Within DFT-HSE06, neutral H_i in Mg2OS in #59 (32-atom cell) is found to have a theoretical largest eigenvalue gap in the neighborhood of the Fermi level of 4.045 eV and a theoretical electronic gap between occupied and empty levels of 0.000 eV.
Sn_Zr in monoclinic zirconia in #14 (1 in 8) was studied in DFT-HSE06, where its theoretical largest eigenvalue gap in the neighborhood of the Fermi level equals 5.112 eV and its theoretical electronic gap between occupied and empty levels equals 5.112 eV. In the lab, undoped ZrO2 (P21/c) shows a band gap of 5.5 eV.
Within DFT-HSE06, Se_Br in Cs2SCl4Br2 in #139 (1 in 8) (remark: doubtful: the run may have ended in a false, metastable or unconverged electronic or spin state) is found to have a theoretical largest eigenvalue gap in the neighborhood of the Fermi level of 2.118 eV and a theoretical electronic gap between occupied and empty levels of 0.000 eV.
Neutral O_i in silver copper fluoride AgCuF6 in #149 (24-atom cell) was studied in r2SCAN+D4, where its theoretical largest eigenvalue gap in the neighborhood of the Fermi level equals 0.555 eV and its theoretical electronic gap between occupied and empty levels equals 0.555 eV.
Within DFT-HSE06, Ge_As (site 1 of 3) in Ga7BAs4Sb4 in #38 (25% Ge) is found to have a theoretical largest eigenvalue gap in the neighborhood of the Fermi level of 0.506 eV and a theoretical electronic gap between occupied and empty levels of 0.000 eV.
As_P in yavapaiite-type BaHfP2O8 (1 in 6) was studied in MS-B86bl, where its theoretical largest eigenvalue gap in the neighborhood of the Fermi level equals 5.251 eV and its theoretical electronic gap between occupied and empty levels equals 5.251 eV.
zircon-type gadolinium vanadate was studied in DFT-HSE06, where its theoretical largest eigenvalue gap in the neighborhood of the Fermi level equals 4.438 eV, its theoretical electronic gap between occupied and empty levels equals 4.438 eV and its highest spin moment of any atom equals 6.843 Bohr magnetons.
the potassium dysprosium vanadium oxide K3DyV2O8 in #164 was studied in HISS (remark: not the ground state; doubtful), where its theoretical largest eigenvalue gap in the neighborhood of the Fermi level equals 5.816 eV.
A neutral O vacancy (site 6 of 8) in Na2Te3Mo3O16 in C2 (24-atom cell) was studied in DFT-PBEsol (remark: doubtful: the run may have ended in a false, metastable or unconverged electronic or spin state), where its theoretical largest eigenvalue gap in the neighborhood of the Fermi level equals 1.813 eV and its theoretical electronic gap between occupied and empty levels equals 0.299 eV. When undoped Na2Te3Mo3O16 (C2) is measured, the band gap is 2.95 eV.
Within TASK, Pb substituting for Fe in K2TlFeO4 in I-4 (1 in 4) (remark: not the ground state) is found to have a theoretical largest eigenvalue gap in the neighborhood of the Fermi level of 0.511 eV and a theoretical electronic gap between occupied and empty levels of 0.251 eV.
Within evGW0@r2SCAN, a neutral H vacancy (site 3 of 3) in SrMg2H6 in P4/mmm (72-atom cell) (remark: doubtful) is found to have a theoretical largest eigenvalue gap in the neighborhood of the Fermi level of 2.505 eV.
Within B1WC, Ga3Al2P2Sb3 in #8 is found to have a theoretical largest eigenvalue gap in the neighborhood of the Fermi level of 1.317 eV and a theoretical electronic gap between occupied and empty levels of 1.317 eV.
Neutral P_As (site 3 of 5) in In2Al5P2As5 in #8 (42-atom cell) was studied in DFT-HSE06, where its theoretical largest eigenvalue gap in the neighborhood of the Fermi level equals 1.696 eV and its theoretical electronic gap between occupied and empty levels equals 1.696 eV.
Within DFT-HSE06, a neutral Th-on-Ra antisite in RaThN2 in P63/mmc (32-atom cell) is found to have a theoretical largest eigenvalue gap in the neighborhood of the Fermi level of 1.295 eV and a theoretical electronic gap between occupied and empty levels of 0.000 eV.
Zn_Tl (site 2 of 2) in thallium indium bismuth bromide Tl2InBiBr6 in #146 (1 in 8) was studied in vdW-DF-C09, where its theoretical largest eigenvalue gap in the neighborhood of the Fermi level equals 1.312 eV and its theoretical electronic gap between occupied and empty levels equals 0.000 eV.
Ta_Te in tellurium trioxide (TeO3) in #167 (1 in 8) was studied in DFT-r2SCAN, where its theoretical largest eigenvalue gap in the neighborhood of the Fermi level equals 2.111 eV and its theoretical electronic gap between occupied and empty levels equals 0.000 eV. In the lab, undoped TeO3 (VF3-type rhombohedral (phase I, beta-TeO3), R-3c) shows a band gap of 3.25 eV (powder).
Within DFT-r2SCAN, Cl_Te in magnesium telluride (MgTe) in #216 (1 in 16) is found to have a theoretical largest eigenvalue gap in the neighborhood of the Fermi level of 2.693 eV and a theoretical electronic gap between occupied and empty levels of 0.000 eV. Experiment gives undoped MgTe (zincblende, F-43m) a band gap of 3.4 eV (direct, low temperature).
A neutral H interstitial in HgO in C2/c (36-atom cell) was studied in optB88-vdW, where its theoretical largest eigenvalue gap in the neighborhood of the Fermi level equals 1.154 eV and its theoretical electronic gap between occupied and empty levels equals 0.000 eV. Experiment gives undoped HgO (Pnma) a band gap of 2.2 eV.
Within DFT-HSE06, a neutral Hg-on-Se antisite in HgZnSe2 in P-4m2 (32-atom cell) is found to have a theoretical largest eigenvalue gap in the neighborhood of the Fermi level of 0.632 eV and a theoretical electronic gap between occupied and empty levels of 0.632 eV.
Within r2SCAN0+SOC, S_O (site 4 of 4) in lanthanum zinc oxide La2ZnO4 in #12 (4.17% S) is found to have a theoretical largest eigenvalue gap in the neighborhood of the Fermi level of 5.319 eV and a theoretical electronic gap between occupied and empty levels of 5.319 eV.
Within DFT-HSE06, Sn_Al (site 1 of 2) in gallium aluminum phosphide GaAl3P4 in #25 (1 in 12) is found to have a theoretical largest eigenvalue gap in the neighborhood of the Fermi level of 2.192 eV and a theoretical electronic gap between occupied and empty levels of 0.000 eV.
Within DSH, H_O in Be2BO3F in #167 (1 in 18) (remark: doubtful) is found to have a theoretical largest eigenvalue gap in the neighborhood of the Fermi level of 4.666 eV.
Within DFT-HSE06, Zn substituting for Au in Cs3Au2I in P4/mmm (25% Zn) (remark: doubtful: a missing or small moment may come from starting with too little spin, or none) is found to have a theoretical largest eigenvalue gap in the neighborhood of the Fermi level of 1.379 eV, a net μ_spin per cell of 0.000 Bohr magnetons and a highest spin moment of any atom of 0.000 Bohr magnetons.
SiSSe in #12 was studied in DD-r2SCANH, where its theoretical largest eigenvalue gap in the neighborhood of the Fermi level equals 3.989 eV and its theoretical electronic gap between occupied and empty levels equals 3.989 eV.